Computed values

Q: What does DFT (LDA) give for cubic PbTiO3?
A: The volume is 11.8 Å³ per atom.
Measurements on PbTiO3 (P4mm) find a volume of 12.68 Å³/atom (298 K, diffraction).

Task: estimate the DFT-HSE06 result for Sr3NiN2O (space group P4/mmm, no. 123) (lattice parameters set to Ba3NiN2O values).
Answer: net magnetic moment 0.29 μB per atom

Task: estimate the B3LYP result for Cd4HgZnTe6 (space group P3m1, no. 156) (+3% [0001] uniaxial strain, lateral dimensions fixed).
Answer: theoretical smallest direct gap 1.227 eV

Q: What does DFT-PBEsol give for CrAu2 (space group Pnma)?
A: The density of states within about 0.4 eV of the Fermi level is 0.670 states/eV per atom and the largest spin moment on one atom is 3.428 μB.

Q: What does DFT-PBEsol give for Ni8As2P (space group C2/m, no. 12) (+1.6% equibiaxial strain in (001))?
A: The theoretical band gap is 0.00 eV.

Q: What does MS-PBEl give for MnPd2 (space group Cmcm, no. 63) (remark: not the ground state)?
A: The theoretical band gap is 0.00 eV.

Task: estimate the DFT-HSE06 result for Ga4B3As7 (space group R3m, no. 160).
Answer: volume 18.7 Å³ per atom

Q: What does OFR2 give for Cd6S2SeTe3 (space group P3m1, no. 156) (remark: doubtful: it includes the strain energy of another functional's geometry)?
A: The formation energy is -0.56 eV per atom.